compound & symmetry & case & theory & average volume per atom [Å^3/atom] & observed \\
\hline
NbN & Fm-3m & at 9 GPa & GGA-PBE & 10.5 & NbN (Fm-3m) at ambient pressure: volume = 10.47 Å³/atom (diffraction) \\
rock-salt SnTe & Fm-3m & -1% isotropic strain within the (110) plane & PET-MAD-S 1.6 (machine-learned potential) & 32.2 & unstrained SnTe (Fm-3m): volume = 31.45 Å³/atom (diffraction) \\